[PET-MAD-S 1.6 (machine-learned potential)] ordered AlP0.5As0.5 (#160), under biaxial strain of +4.5% in the (0001) plane: volume = 23.2 Å3/atom
[GGA-PBE] zincblende AlP: volume = 21.2 Å3/atom
[r2SCAN+rVV10] Ge2InSbTe5 (P3m1), +1.6% uniaxial strain along [1-100]: volume = 29.8 Å3/atom
[GGA-PBEsol] Sc2AlP3 (#187), at 10 GPa: volume = 16.4 Å3/atom
[MACE-MPA-0+D3(BJ) (machine-learned potential)] I-AuBr, under biaxial strain of -1.5% in the (001) plane: volume = 28.1 Å3/atom [lab value: unstrained AuBr (I41/amd): volume 27.85 Å³/atom (diffraction)]
[SevenNet-0 (machine-learned potential)] ordered GeS0.5Se1.5 (#5): volume = 28.4 Å3/atom
[PBE+D3(BJ)] HfPtSe4 (#164): volume = 22.4 Å3/atom
[r2SCAN+rVV10] ordered W0.25Mo0.75Se0.5Te1.5 (#156), under biaxial strain of +2.4% in the (0001) plane: volume = 25.2 Å3/atom
[SevenNet-0 (machine-learned potential)] Mn3PtNi2Sb3 (#156): volume = 18.3 Å3/atom
[PET-OMat-S (machine-learned potential)] AgCrSnS4 (#10): volume = 21.3 Å3/atom
[r2SCAN+rVV10] Sr3CoFe2O6 (P4/mmm): volume = 13.3 Å3/atom
[PET-OMat-S (machine-learned potential)] CaZn2Sb2 (#164), at 2 GPa: volume = 25.1 Å3/atom [lab value: CaZn2Sb2 (P-3m1) at ambient pressure: volume 25.50 Å³/atom (diffraction)]
[GGA-PBE] ordered Ta2.5Nb0.5VC4 (#10), +1% uniaxial strain parallel to [100]: volume = 10.8 Å3/atom
[rigid-ion Morse (force field)] Zr3GeO8 (I-42m): volume = 11.1 Å3/atom [lab value: volume 10.91 Å³/atom (diffraction)]
[GGA-PBE] NiCo2Si6 (#71): volume = 12.9 Å3/atom
[GGA-PBEsol] B4AlNP4 (R3m): volume = 11.5 Å3/atom